Simulation summary

tetragonal Co2PdZn2 intermetallic (space group I4/mmm) by PBEsol => density 9.65 g/cm³, energy above competing phases 62 meV/atom, states at Fermi level 0.72 per eV per atom
monoclinic yttrium iridium oxide Y2IrO5 (space group C2/m) by r²SCAN => theoretical band gap 0.00 eV
V3FeCo4 (space group Im-3m) by r2SCAN+rVV10 => theoretical band gap 0.00 eV
orthorhombic manganese platinum oxide MnPtO4 (space group Fdd2) by HSE06 (remark: from a coarse k-mesh) => mean altermagnetic splitting in HSE06 0.053 eV
monoclinic silver(II) chloride (space group C2/m) by r2SCAN+rVV10 => energy of formation -0.57 eV per atom
monoclinic niobium chromium phosphide NbCrP3 (space group Cm) by r2SCAN+rVV10 => net moment 0.00 μB per atom
orthorhombic LaRuSiO5 (space group Pbam) by r2SCAN+rVV10 => density 6.27 g/cm³, energy above competing phases 116 meV/atom, cohesive energy 6.42 eV/atom
Tl4SnTe3 (space group I4/mcm), start: HSE06 by G0W0@HSE06 with spin-orbit coupling => margin of the class by G0W0 0.58 eV, inversion energy by G0W0 (negative if inverted) 0.58 eV
triclinic GeV3OS4 (space group P-1) by r2SCAN+rVV10 => largest atomic moment 1.84 μB, magnetisation 0.00 T, size of the spin polarisation at Fermi level 0.00 %, lead of parallel spins over the best other order -89 meV per magnetic atom
monoclinic cobalt gallium niobium sulfide CoGaNbS4 (space group Pc) by r2SCAN+rVV10 => volume 19.1 Å³ per atom
CuCo3O4 (space group P-4m2) by r2SCAN+U => net moment 0.00 μB per atom
tetragonal ferrous oxide (space group P4_2/mmc) by HSE06 => theoretical least direct gap 1.79 eV, density 4.93 g/cm³ [experimental value: FeO (Fm-3m): density = 5.8 g/cm³ (293 K)]
triclinic CaSc2SiSe6 (space group P-1) by r2SCAN+rVV10 => theoretical least direct gap 1.75 eV
monoclinic iron tantalum oxide Fe5Ta3O15 (space group C2/c) by HSE06 => theoretical band gap 3.30 eV
monoclinic magnesium niobium ruthenium selenide MgNb2RuSe6 (space group P2/m) by r2SCAN+rVV10 => density 6.57 g/cm³, energy above competing phases 79 meV/atom, cohesive energy 4.75 eV/atom, states at Fermi level 0.17 per eV per atom
tetragonal manganese palladium telluride MnPd4Te(001) slab (space group I4/mmm) by r²SCAN => surface energy 0.15 J/m²
tetragonal tricalcium dinitride (space group I4/m) by r²SCAN (remark: the magnetic order is undecided) => net moment 0.04 μB per atom
cubic Mo3Fe intermetallic (space group Pm-3n), double counting: fixed, bands: r2scan, kelvin: 600 by r2SCAN+DMFT at 600 K with a fixed double counting, paramagnetic => paramagnet's gap by DMFT 0.0 eV, paramagnet's largest lasting local moment along one axis by DMFT 1.07 μB, largest instantaneous local moment along one axis by DMFT 2.07 μB
hexagonal Rb3S2F (space group P6_3/m) by GW (G0W0@HSE06) => theoretical band gap 4.58 eV
tetragonal ZnBeSi2N4 (space group I-4) by AFQMC on the volume (with the RPA's size correction) => volume by AFQMC 9.33 Å³ per atom, correction by AFQMC to the volume 0.5 %, bulk modulus by AFQMC 217 GPa
GdTaB4 (space group P6/mmm) by r²SCAN => volume 10.5 Å³ per atom
brezinaite (Cr3S4) (space group C2/m) by r²SCAN => volume 16.7 Å³ per atom [experimental value: volume = 15.71 Å³/atom (diffraction)]
tetragonal copper(II) oxide (space group P4/mbm) by r2SCAN+U => density 6.48 g/cm³, energy above competing phases 58 meV/atom [experimental value: CuO (monoclinic, C2/c): density = 6.4 g/cm³ (298 K)]
monoclinic Ta3Al3Bi4 intermetallic (space group Cm) by r2SCAN+rVV10 => theoretical band gap 0.00 eV